First-principles data

Q: What does LDA give for monoclinic MnO in No. 12?
A: The mean atomic volume is 9.3 Å^3/atom.
As measured, MnO (Fm-3m) has a volume of 10.96 Å³/atom (diffraction).

Q: What does SevenNet-l3i5 (machine-learned potential) give for HfZr2SiO8 in P-4m2 (at 16 GPa)?
A: The mean atomic volume is 10.1 Å^3/atom.

Task: estimate the SevenNet-l3i5 (machine-learned potential) result for In3Na5O4 in Pmm2.
Answer: mean atomic volume 18.6 Å^3/atom

Q: What does MACE-MPA-0 (machine-learned potential) give for orthorhombic SnSi2O6 in No. 21?
A: The mean atomic volume is 16.5 Å^3/atom.

Task: estimate the PBE+U result for trigonal YCoWO6 in No. 163.
Answer: mean atomic volume 12.1 Å^3/atom

Task: estimate the PBE result for 4H-SiC.
Answer: mean atomic volume 10.5 Å^3/atom
In experiments on SiC (R3m), the volume is 10.35 Å³/atom (diffraction).

Task: estimate the PBEsol result for rhombohedral InGa2Al2P5 in No. 160.
Answer: mean atomic volume 21.3 Å^3/atom

Task: estimate the MACE-MPA-0 (machine-learned potential) result for Cs2SiBrI5 in I4mm.
Answer: mean atomic volume 43.9 Å^3/atom

Task: estimate the SevenNet-l3i5 (machine-learned potential) result for orthorhombic Ca2InGe in No. 69.
Answer: mean atomic volume 26.2 Å^3/atom

Task: estimate the PBE result for Hg3S2Se in P3m1 (at 6 GPa).
Answer: mean atomic volume 25.5 Å^3/atom

Q: What does MACE-MPA-0 (machine-learned potential) give for Ge2SeS in Pmc21?
A: The mean atomic volume is 23.9 Å^3/atom.

Q: What does r2SCAN give for tetragonal Pb2Mg3As2O2 in No. 139?
A: The mean atomic volume is 18.5 Å^3/atom.

Task: estimate the PBEsol result for trigonal Ga2AlN3 in No. 156 (P3m1-type order, 33% pairs of dissimilar atoms).
Answer: mean atomic volume 11.1 Å^3/atom

Task: estimate the PBEsol result for orthorhombic GaAl2P3 in No. 21 (-1% isotropic strain within the (010) plane).
Answer: mean atomic volume 20.1 Å^3/atom

Task: estimate the PBE result for orthorhombic InAuO in No. 67.
Answer: mean atomic volume 21.6 Å^3/atom

Q: What does GFN1-xTB (tight binding) give for orthorhombic SnSi2Ge3 in No. 44 (-1% strain applied along the [010] axis)?
A: The mean atomic volume is 24.3 Å^3/atom.

Q: What does PET-OMAD-S (machine-learned potential) give for orthorhombic ordered Hf0.5Zr0.5O2 in No. 59 (+1.5% isotropic strain within the (001) plane)?
A: The mean atomic volume is 11.2 Å^3/atom.

Q: What does GFN1-xTB (tight binding) give for hcp Ru?
A: The mean atomic volume is 14.1 Å^3/atom.
Experimentally, it has a volume of 13.57 Å³/atom (diffraction).

Q: What does PBEsol give for HgAlGaS4 in P2?
A: The mean atomic volume is 22.2 Å^3/atom.

Task: estimate the WC result for monoclinic Cd7SeSTe5 in No. 8.
Answer: mean atomic volume 31.4 Å^3/atom

Task: estimate the PBEsol result for orthorhombic Sc2NbVAl4Sb4 in No. 21 (+0.8% isotropic strain within the (010) plane).
Answer: mean atomic volume 19.2 Å^3/atom

Q: What does PET-OMat-S (machine-learned potential) give for CdZn2SeTe2 in Cm (-2.4% biaxial strain in the (010) plane)?
A: The mean atomic volume is 28.7 Å^3/atom.

Task: estimate the PET-OMat-S (machine-learned potential) result for hexagonal ordered Ta0.5Nb0.5N in No. 174 (-1.6% isotropic strain within the (0001) plane).
Answer: mean atomic volume 11.4 Å^3/atom

Task: estimate the PET-OMat-S (machine-learned potential) result for rock-salt YSb in Fm-3m.
Answer: mean atomic volume 29.9 Å^3/atom
In experiments on YSb (Fm-3m), the volume is 29.28 Å³/atom (diffraction).

Q: What does PBE give for tetragonal ordered Zr0.5Ti0.5O2 in No. 115 (at p = 4 GPa)?
A: The mean atomic volume is 10.6 Å^3/atom.

Q: What does PET-MAD-S 1.6 (machine-learned potential) give for rhombohedral ordered Ga0.5Al0.5N in No. 166 (-2% isotropic strain within the (0001) plane)?
A: The mean atomic volume is 8.5 Å^3/atom.

Q: What does LDA give for Y2ScGaN4 in R-3m?
A: The mean atomic volume is 12.0 Å^3/atom.

Task: estimate the PET-OMat-S (machine-learned potential) result for orthorhombic ordered Sn0.5Ge0.5N in No. 46.
Answer: mean atomic volume 14.4 Å^3/atom

Task: estimate the GFN1-xTB (tight binding) result for trigonal ordered Sn0.25Si0.75 in No. 156 (at p = 3 GPa).
Answer: mean atomic volume 23.3 Å^3/atom

Q: What does PBEsol give for rhombohedral K3Li3PAs in No. 160 (+0.8% isotropic strain within the (0001) plane)?
A: The mean atomic volume is 27.1 Å^3/atom.

Q: What does PBEsol give for K2NiF4-type Sr2MoO4 (-1.2% strain applied along the [100] axis)?
A: The mean atomic volume is 13.7 Å^3/atom.

Task: estimate the PBEsol result for cubic Ba2ZrTiO6 in No. 225.
Answer: mean atomic volume 13.6 Å^3/atom